DFT results

trigonal Al3Ga3As5Sb [P3m1] by LDA -> volume per atom 23 Å3/atom
orthorhombic Ga5VTi [Pmc2_1], +2% equibiaxial strain in (010) by PBE -> volume per atom 17 Å3/atom
orthorhombic Ru2RbGe2 [Fddd], -2% equibiaxial strain in (100) by PBE -> volume per atom 22 Å3/atom
CdZnW2O8 [P2] by PBE -> volume per atom 12 Å3/atom
tetragonal LaSi2NbO8 [I-4m2], +0.8% equibiaxial strain in (100) by CHGNet 0.3.0+D3(BJ) (machine-learned potential) -> volume per atom 12 Å3/atom
rhombohedral AlInPAs [R3m] by PET-MAD-S 1.6 (machine-learned potential) -> volume per atom 24 Å3/atom
TiTaC2 [P2/m], -0.75% uniaxial strain along [001] by PET-OMAD-S (machine-learned potential) -> volume per atom 10 Å3/atom
TlTi5Se8 [C2/m] by PBE -> volume per atom 22 Å3/atom [lab value: volume = 21.22 Å³/atom (diffraction)]
orthorhombic ZrSi [Cmmm] by PET-OMAD-S (machine-learned potential) (remark: doubtful: it relaxed to a cell whose proportions differ from the given one's by over 8%) -> volume per atom 17 Å3/atom [lab value: ZrSi (Cmcm): volume = 17.49 Å³/atom (diffraction)]
trigonal ZnCdTe2 [P3m1], +1.5% [11-20] uniaxial strain by PET-MAD-S 1.6 (machine-learned potential) -> volume per atom 32 Å3/atom
monoclinic PtIrGeSi [Pm], +1.5% equibiaxial strain in (001) by PBE -> volume per atom 16 Å3/atom
trigonal TiO2 [P3_221], -2.4% equibiaxial strain in (11-20) by Buckingham (force field) -> volume per atom 21 Å3/atom [lab value: unstrained TiO2 (P42/mnm): volume = 10.41 Å³/atom (diffraction)]